Calculated properties

crystal, symmetry, case, experimental value, method, remark, maximum zone-center phonon frequency (no LO-TO splitting) [1/cm]
IMgPZn, #156, +1.6% biaxial strain parallel to (0001), -, DFT-PBEsol, without LO-TO splitting, 366
trigonal selenium, -, -, highest zone-centre phonon 237 cm⁻¹ (Raman-active A1 mode), MACE-MPA-0+D3(BJ) (machine-learned potential), without LO-TO splitting, 205
AlTiW, #187, -, -, PET-OMat-S (machine-learned potential), without LO-TO splitting, 281
GePdSi, #157, -, -, PET-OMAD-S (machine-learned potential), without LO-TO splitting, 333
CoPtNi, I4mm, -, -, PET-OMat-S (machine-learned potential), without LO-TO splitting, 257
Al2GaIn4P7, #160, -, -, SevenNet-0+D3(BJ) (machine-learned potential), without LO-TO splitting, 420
AlB2-type ZrB2, P6/mmm, -, -, rev-vdW-DF2, without LO-TO splitting, 766
C2Ca3Sn2Zr3, #115, -, -, PET-MAD-S 1.6 (machine-learned potential), without LO-TO splitting, 602
MgO6Zn5, #146, -, -, rigid-ion Morse (force field), without LO-TO splitting, 652
Ga8KSc, #12, -, -, PET-OMat-S (machine-learned potential), without LO-TO splitting, 219
CdZnF4, Cmmm, -, -, DFT-PBEsol, without LO-TO splitting, 484
ordered Mg0.5Zn0.5O, #166, -0.5% uniaxial deformation along [11-20], -, rigid-ion Morse (force field), without LO-TO splitting, 710
H4MgO4Zn, #10, -, -, MACE-MPA-0+D3(BJ) (machine-learned potential), without LO-TO splitting, 3736
HfZrSe4, I-4m2, -, -, DFT-PBEsol, without LO-TO splitting, 205
AlGa2P3, #156, -, -, GFN1-xTB (tight binding), without LO-TO splitting, 398
WN, P63mc, -3.6% biaxial strain in the (0001) plane, -, PET-MAD-S 1.6 (machine-learned potential), without LO-TO splitting, 726
CO8Si2Sn, #115, -, -, SevenNet-0 (machine-learned potential), without LO-TO splitting, 1175
CdO, P42/mnm, -, "CdO (rocksalt, Fm-3m): highest zone-centre phonon 262 cm⁻¹ (infrared measurements)", DFT-PBE, without LO-TO splitting, 470
AsGa4P2Sb, #8, -, -, PET-OMAD-S (machine-learned potential), without LO-TO splitting, 356
HgPbSTe, #160, -, -, DFT-PBE, without LO-TO splitting, 175
ordered Mo0.5W0.5O3, #99, -2.4% biaxial strain parallel to (001), -, SevenNet-0 (machine-learned potential), without LO-TO splitting, 1034
ordered Ge0.125Si0.875, #38, at a pressure of 6 GPa, -, DFT-PBEsol, without LO-TO splitting, 532
ordered AlAs0.5P0.5, #156, -1.5% biaxial strain parallel to (10-10), -, SevenNet-0 (machine-learned potential), without LO-TO splitting, 395
ordered InP0.375As0.625, #6, "Pm-type order, 46% pairs of dissimilar atoms", -, SevenNet-0 (machine-learned potential), without LO-TO splitting, 303